Computed values

Within PBEsol, LaYO3 (No. 10) is found to have an average distance d_avg from La to the 7 nearest atoms of 2.467 Å.

Within rSCAN, Hf2SiAs3 (No. 115) is found to have an electronic density of states near the Fermi level (within about 0.4 eV) of 0.277 states/eV per atom.

Within PBEsol, the (1 0 1) surface of Zr2Ir (No. 140) (film thickness 10.6 Å) is found to have a surface energy per unit area of 1.98 J/m2.

HfTiSiGeO8 (No. 119) was studied in SevenNet-l3i5 (machine-learned potential), where its c44 equals 83.72 GPa, its highest zone-center phonon frequency of the computed cell equals 985.4 cm^-1, its E_mix (ref. HfTiSi2O8 and HfTiGe2O8, both I-4m2) equals -3.623 meV per atom, its ν (Hill average) equals 0.323, its speed of sound (longitudinal, polycrystalline) equals 7.643 km/s and its transverse acoustic velocity v_T in polycrystalline form equals 3.904 km/s.

Within HSE06@PBE, a free-standing 2D crystal of CaCl2 (No. 166) (number of layers: 1) is found to have a calculated smallest direct gap of 7.691 eV. Measurements on bulk CaCl2 (Pnnm) find a band gap of 10.5 eV (single crystal, XPS and quantum yield).

Within PBE, Li4GeO4 (No. 63) is found to have a static dielectric constant of 7.4. As measured, it has a static permittivity of 6.99 (powder, Hakki-Coleman microwave resonator).

Within LDA, substitutional Cl on the S site (site 2 of 3) in WMoS3Te (No. 156) (on 1 of 12 sublattice sites) (remark: doubtful: it includes the strain energy of another functional's geometry) is found to have a substitutional energy of 0.96 eV.

Within r2SCAN, a neutral S antisite on the Pt site in SnPtS3Se (No. 46) (24-atom supercell, referenced to the pure elements) is found to have a defect formation energy of 3.16 eV.

Li substituting for Zn (site 4 of 8) in Zn8S7Se (P3m1) (4.17% Li) was studied in PBE, where its lattice constant a equals 3.869 Å, its unit cell dimension c equals 25.44 Å, its mean dopant-site bond length (CN = 4) equals 2.409 Å and its volumetric strain based on volume per atom equals -0.067 %.

The (1 1 0) surface of L10 FePt (film thickness 7.6 Å) was studied in PBE, where its net spin moment equals 1.72 μ_B/atom.

Within PBE, the (1 0 0) surface of LaSbTe (No. 129) (film thickness 6.6 Å) is found to have a surface energy per unit area of 0.85 J/m2.

Within PBEsol, substitutional Si on the Ga site (site 2 of 2) in In2Ga2As3Sb (No. 160) (on 1 of 8 sublattice sites) (remark: doubtful) is found to have a unit cell dimension c of 41.65 Å.

Within PET-OMat-S (machine-learned potential), the neutral Ga vacancy (next to 4 Sb) in Ga3AsSb2 (No. 156) (24-atom supercell, referenced to the pure elements) is found to have a defect formation energy of 1.87 eV.

Ti3Ta3Ru4Cu2 (No. 164) was studied in PBEsol, where its electronic density of states near the Fermi level (within about 0.4 eV) equals 0.606 states/eV per atom.

Within GFN1-xTB (tight binding), substitutional P on the Ge site in Si2CGe (No. 160) (25% P doping) is found to have an electronic density of states near the Fermi level (within about 0.4 eV) of 0.390 states/eV per atom.

Within MACE-MPA-0 (machine-learned potential), a neutral monovacancy in gray tin (Sn) (32-atom supercell, referenced to the pure elements) is found to have a defect formation energy of 1.01 eV. Measurements on Sn (I41/amd) find a vacancy formation energy of 0.5 eV (polycrystal, cast sample, positron annihilation).